Simulation summary

With r2SCAN, we obtain for BaMoTeO5F2 [P2_1/c] a volume of 15.3 Å³/atom. Experimentally, it has a volume of 15.20 Å³/atom (293 K, diffraction). With r2SCAN+rVV10, we obtain for Al2SbAs [P-4m2] a volume of 25.8 Å³/atom. With r2SCAN, we obtain for Ag5Se3 [P-1] a volume of 21.6 Å³/atom. With r2SCAN, we obtain for CaFe2Si2 [I4/mmm] a volume of 15.8 Å³/atom. Calculations on Fe9Pb2Ge7 [P6/mmm] with r2SCAN yield a volume of 15.7 Å³/atom. With r2SCAN, we obtain for Gd3RuO7 [Cmc21] a volume of 13.2 Å³/atom. As measured, Gd3RuO7 (Cmcm) has a volume of 13.11 Å³/atom (diffraction). Calculations on Nb2SiC [P6_3/mmc] with r2SCAN yield a volume of 13.9 Å³/atom. With r2SCAN+U, we obtain for BaSm2NiO5 [Immm] a volume of 14.4 Å³/atom. Experiment gives BaSm2NiO5 (Immm) a volume of 14.36 Å³/atom (diffraction). Calculations on RbCoCrF6 [C2/m] with r2SCAN+U yield a volume of 15.2 Å³/atom. Calculations on Ta2Te3 [C2/m] with optB86b-vdW yield a volume of 26.2 Å³/atom. As measured, it has a volume of 25.83 Å³/atom (diffraction). With r2SCAN, we obtain for Ti3ZnN [Pm-3m] a volume of 13.6 Å³/atom. Calculations on B2 ScPt with revTPSS yield a volume of 17.5 Å³/atom. In experiments on it, the volume is 17.48 Å³/atom (diffraction).